First-principles data

## Sr₂YScPt₄Zn₂ (C222)
AM05 results
volume per atom: 21.5 Å³ per atom

## NbGa (Cmcm)
HSEsol results
lowest ω_opt(Γ) (< 0 if imaginary): 95.89 cm-1

## InScGaY2N5 (Cm)
GW (G₀W₀@r2SCAN) results
theoretical minimum direct band gap: 2.844 eV

## BePb₂SSe₂ (P3̄m1)
PET-OMAD-S (machine-learned potential) results
lowest ω_opt(Γ) (< 0 if imaginary): -65.08 cm-1

## CsNa₂Bi (Fm3̄m)
HSE06 hybrid DFT results
theoretical bandgap energy: 0.51 eV

## Cd₅Sn₃Se₈ (R3̄m), +3% biaxial strain parallel to (0001), zero out-of-plane strain
PET-OMat-S (machine-learned potential) results
remark: without LO-TO splitting
highest optical phonon frequency at Γ: 130 cm-1

## Cd3PbSe4 (R3m)
DFT-LDA results
volume per atom: 29.6 Å³ per atom

## AuBiO₂ (C2/m)
r2SCAN meta-GGA results
average high-frequency dielectric constant: 6.184
zero-frequency electronic refractive index (directional average): 2.487

## Ga₆P₂As₃Sb (P4̄m2)
AK13 results
theoretical minimum direct band gap: 1.305 eV

## ZrNbAl₄ (F4̄3m)
PET-MAD-S 1.6 (machine-learned potential) results
ΔH_f: -0.50 eV per atom

## TiIrCo₄ (F4̄3m)
r2SCAN meta-GGA results
remark: doubtful
net spin moment: 1.16 μ_B/atom

## Si₃C (Imm2), -4.5% biaxial strain parallel to (001), zero out-of-plane strain
CHGNet 0.3.0 (machine-learned potential) results
energy relative to the unstrained structure: 46.29 meV atom⁻¹
avg. in-plane stress (+ = tension): -13.27 GPa

## YAl₃N₄ (R3m)
r2SCAN+D3(BJ) results
ε(0): 11.2

## BaPdGa (P4/nmm)
r2SCAN meta-GGA results
remark: without LO-TO splitting
highest optical phonon frequency at Γ: 176 cm-1

## ZrCu₃S₄ (P4̄3m), fixed TiCu₃S₄ cell
WC results
theoretical bandgap energy: 0.00 eV

## MnPt (Pmma)
PET-OMat-S (machine-learned potential) results
remark: doubtful: it relaxed to a cell whose proportions differ from the given one's by over 8%
volume per atom: 15.2 Å³ per atom
measured: MnPt (P4/mmm): volume 13.79 Å³/atom (diffraction)

## 2H-WSe₂, +2.25% shear, axes [11̄00] and [112̄0]
rVV10 results
lowest ω_opt(Γ) (< 0 if imaginary): 20.55 cm-1

## Ta2HfSiC4 (P3m1)
HSE06 hybrid DFT results
lowest ω_opt(Γ) (< 0 if imaginary): 47.31 cm-1

## ZrTiCo₂Cu₂In₂ (P4̄m2), -0.8% isotropic strain within the (110) plane
PET-MAD-S 1.6 (machine-learned potential) results
energy relative to the unstrained structure: 0.789 meV atom⁻¹
avg. in-plane stress (+ = tension): -1.079 GPa

## MgScCuP₂ (P3m1)
rev-vdW-DF2 results
mean density of states in a window of roughly ±0.2 eV centred on E_F: 0.078 states/eV per atom

## Pt₂IrSi₃ (P4/mmm)
DFT (PBEsol) results
volume per atom: 13.9 Å³ per atom

## W₈Hg (I4/mmm), [001] axis strained uniaxially by +3.6%
r2SCAN meta-GGA results
mean density of states in a window of roughly ±0.2 eV centred on E_F: 0.713 states/eV per atom
energy relative to the unstrained structure: 20.00 meV atom⁻¹
uniaxial tensile stress (negative in compression): 10.63 GPa

## In₃GaAl₂As₆ (P3m1)
MACE-MPA-0 (machine-learned potential) results
lowest ω_opt(Γ) (< 0 if imaginary): 28.76 cm-1

## Mg₂Pb₂SnS₅ (R3m), pressure: 1 GPa
r2SCAN meta-GGA results
unit cell dimension a: 3.944 Å
lattice parameter c: 49.64 Å
crystal density: 5.527 g/cc
mean nearest-neighbor separation: 2.758 Å
minimum distance from Pb to its nearest neighbors: 2.926 Å
longest Pb bond length in the first coordination shell: 2.959 Å

## Zr2Cd3 (P4/nmm)
MACE-MPA-0 (machine-learned potential) results
lowest ω_opt(Γ) (< 0 if imaginary): 33.55 cm-1

## Au₃Sn₆BiSb₂ (C2/m), [001] axis strained uniaxially by -0.75%
HSE06 hybrid DFT results
mean density of states in a window of roughly ±0.4 eV centred on E_F: 0.395 states/eV per atom
energy relative to the unstrained structure: 0.153 meV atom⁻¹
uniaxial tensile stress (negative in compression): -0.362 GPa

## BaMgO₂ (P4/nmm)
r2SCAN meta-GGA results
remark: doubtful
hole conductivity effective mass (directional harmonic mean): 1.546 mₑ

## Ti₄TaAg₃Al₂ (P4mm)
HSE06 hybrid DFT results
theoretical bandgap energy: 0.00 eV

## Cd₃Zn₃SeTe₅ (P3m1), pressure: 0.5 GPa
DFT (PBEsol) results
remark: without LO-TO splitting
highest optical phonon frequency at Γ: 219 cm-1

## GaAlB₂N₄ (Amm2), -0.75% isotropic strain within the (001) plane
DFT (PBEsol) results
energy relative to the unstrained structure: 1.556 meV atom⁻¹
avg. in-plane stress (+ = tension): -3.687 GPa

## TlAuI₂ (C2/m), [001] axis strained uniaxially by +0.5%
WC results
theoretical minimum direct band gap: 2.074 eV

## Ca₂Rh₂Hg (Immm), fixed Ca₂Rh₂Zn cell
r2SCAN meta-GGA results
mean nearest-neighbor separation: 2.690 Å
mean Hg-site bond distance (CN = 4): 2.601 Å